Calculated properties

In2Au4Ca (space group I4/mmm); PET-OMAD-S (machine-learned potential); C44 12.80 GPa; VRH Poisson's ratio 0.389; longitudinal acoustic velocity (polycrystalline average) 3.123 km s⁻¹; polycrystalline shear wave velocity 1.334 km s⁻¹; θ_D from the mean sound velocity 164.9 K
C14H12Cl6Si2 (space group P-1), +1.5% biaxial strain in the (001) plane; HSE06+D3; theoretical band gap 5.23 eV
Fe3NiO6 (space group Cmmm); r²SCAN (remark: not the ground state; doubtful); ρ 5.681 g/cc; a-axis lattice constant 6.880 Å; cell parameter along the b axis 9.481 Å; cell parameter along the c axis 2.888 Å; mean Fe-site bond distance (CN = 4) 1.852 Å
Hf2Se3 (space group R-3); GGA-PBEsol; mean atomic volume 22.1 Å^3/atom
orthorhombic AgCNS, (001) in-plane biaxial strain of +2%; PET-OMat-S (machine-learned potential); mean atomic volume 22.5 Å^3/atom [expt.: unstrained AgCNS (Pnnm): volume = 20.16 Å³/atom (diffraction)]
LuS2 (space group P21/c); GGA-PBEsol; mean Lu-site bond distance (CN = 9) 2.800 Å
PbZn3Te4 (space group I-42m); r²SCAN (remark: without LO-TO splitting); highest optical phonon frequency at Γ 179 cm-1
Sc2Se2Te (space group Immm); SCAN+rVV10; mean atomic volume 26.7 Å^3/atom
PbFI, two-dimensional crystal; N12-SX; theoretical band gap 3.29 eV
L12 TiCo3 (space group Pm-3m), -1.5% biaxial strain in the (110) plane; PET-OMat-S (machine-learned potential); elastic strain energy 5.863 meV atom⁻¹; average in-plane stress (tensile positive) -5.753 GPa
AlIn2PAs2 (space group Pm); GGA-PBEsol; mean atomic volume 25.4 Å^3/atom
WHf3N6 (space group Cmc2_1); r²SCAN; ρ 11.00 g/cc; ⟨d_NN⟩ 1.972 Å; a-axis lattice constant 8.508 Å; cell parameter along the b axis 10.81 Å; cell parameter along the c axis 5.274 Å; mean Hf-site bond distance (CN = 7) 2.276 Å
L12 Pt3Sn (space group Pm-3m), -2% uniaxial strain along [111]; vdW-DF-cx; D(E) averaged from about 0.2 eV below to about 0.2 eV above E_F 0.311 states/eV per atom; average Fermi velocity 2.980 10⁵ m/s; elastic strain energy 4.282 meV atom⁻¹; longitudinal stress in uniaxial tension (+) or compression (−) -4.466 GPa
WO2 (space group Fm-3m); RPA@r2SCAN; relative energy vs. the R3m polymorph 395.3 meV atom⁻¹
NbTaN2 (space group Imm2), (001) in-plane biaxial strain of +2.4%; GGA-PBEsol; D(E) averaged from about 0.2 eV below to about 0.2 eV above E_F 0.057 states/eV per atom; elastic strain energy 28.04 meV atom⁻¹; average in-plane stress (tensile positive) 17.29 GPa
AuPdMn2Sb2 (space group P-4m2); LDA; mean atomic volume 19.6 Å^3/atom
Sn4Pd4EuSr (space group P4mm); r²SCAN; mean atomic volume 23.0 Å^3/atom
C14H24Sn2 (space group C2/m); r2SCAN+rVV10 (remark: doubtful); direction-averaged hole mass m_h (harmonic mean) 2.432 m0
PdMn2Cr (space group Fm-3m); MS-B86bl; magnetic moment 3.14 μ_B/atom
bcc chromium, (001) plane strained biaxially by +1%, remaining dimensions unchanged; r²SCAN (remark: doubtful: two programs disagree under PBEsol); elastic strain energy 4.744 meV atom⁻¹
Al4Ni2NbTi (space group Pmm2); GGA-PBEsol; mean atomic volume 14.2 Å^3/atom
Au2NaRb3P2 (space group Pm); GGA-PBEsol; formation energy per atom -0.42 eV/atom
Cu5Ru2Ni (space group Pmmm); r²SCAN; mean atomic volume 12.1 Å^3/atom
Zn2PdLiTi8 (space group I4/mmm); HSE (remark: doubtful: it includes the strain energy of another functional's geometry); formation energy per atom -0.19 eV/atom
GaCo4Sc5 (space group P4/mmm), under uniaxial strain of +2.4% in the [100] direction, other dimensions fixed; r²SCAN; magnetic moment 0.16 μ_B/atom
AuLaO2 (space group P2/c); r²SCAN; electron effective mass 0.46 m0
SmNaSe2 (space group R-3m); HSE; largest atomic spin magnetic moment 5.171 Bohr magnetons
GaZn2LiS4 (space group I-42m); GGA-PBEsol; mean atomic volume 19.3 Å^3/atom
Rb2TeO2F4 (space group I4/m), uniaxial strain ∥ [100]: -0.75%; GGA-PBEsol; theoretical lowest direct bandgap 3.204 eV
Sn4SiCGe4 (space group P1), (001) in-plane biaxial strain of -1%; PET-OMAD-S (machine-learned potential); mean atomic volume 23.4 Å^3/atom
ScYCs2Te4 (space group P-3m1); r²SCAN; C13 18.30 GPa; C33 58.43 GPa; C44 18.98 GPa; VRH Poisson's ratio 0.254; longitudinal acoustic velocity (polycrystalline average) 3.281 km s⁻¹; polycrystalline shear wave velocity 1.884 km s⁻¹
LaNiRhSn2 (space group P4/nmm); r2SCAN+SOC; D(E) averaged from about 0.2 eV below to about 0.2 eV above E_F 0.483 states/eV per atom